Calculated properties

| formula | space group | case | functional | remark | result | experiment |
|---|---|---|---|---|---|---|
| tetragonal TiVCrMn(110) | P4mm | film 8.2 angstroms in thickness | PBEsol | - | work function φ 4.65 eV | - |
| rhombohedral NiCr2TiO6 | R3 | Ti_Cr[0] (site 1 of 2), 40-atom simulation cell | r2SCAN | - | mean radial displacement of the defect's first coordination shell (positive outward) -0.004 Å; largest displacement of a host atom 0.026 Å | - |
| cubic NbRhCo4 | F-43m | Co_Rh[0], 24-atom simulation cell | PBEsol | - | mean radial displacement of the defect's first coordination shell (positive outward) -0.014 Å; largest displacement of a host atom 0.021 Å | - |
| Y2HfP3 | I4/mmm | - | SevenNet-l3i5 (machine-learned potential) | - | elastic tensor component C44 38.71 GPa; ν_VRH 0.287; polycrystalline longitudinal sound velocity 5.318 km/s; polycrystalline shear wave velocity 2.907 km/s; Debye temperature from elastic constants 349.5 K | - |
| orthorhombic TiTa2Mo | Immm | - | PET-MAD-S 1.6 (machine-learned potential) | without LO-TO splitting | highest Γ-point phonon frequency 225 1/cm | - |
| tetragonal CeOsSi3(100) | I4mm | film 12.5 angstroms in thickness | PBEsol | - | work function φ 4.26 eV | - |
| orthorhombic Ca3Sn2O7 | Cmc2_1 | S_O (next to 2 Ca and 2 Sn), 1 out of 14 | optB88-vdW | doubtful: it includes the strain energy of another functional's geometry | substitutional energy 3.10 eV | - |
| Cd3S2Se | P63mc | (10-10) surface, 10.9 Å film | HLE16 | - | IP 7.14 eV | - |
| orthorhombic NbIr | Pmma | Ga_Ir (site 1 of 2), 1 out of 12 | LDA | doubtful: the average over energy may be far from the value at the Fermi level itself, and can even change the other way | density of states within about 0.4 eV of the Fermi energy 0.813 states/eV per atom | - |
| tetragonal scheelite BiVO4 | - | - | HSE06 | - | mean atomic volume 12.7 Å3/atom | BiVO4 (Pbcn): volume 13.46 Å³/atom (diffraction) |
| orthorhombic Fe5Si | Cmmm | - | PBEsol | - | lowest optical-branch frequency at the BZ center (negative for an imaginary mode) 126.2 1/cm | - |
| trigonal NbW3S3Se5 | P3m1 | Nb_W[0] (site 3 of 3), 36 atoms per supercell, pure elements as reference | r2SCAN+rVV10 | - | formation energy -0.97 eV | - |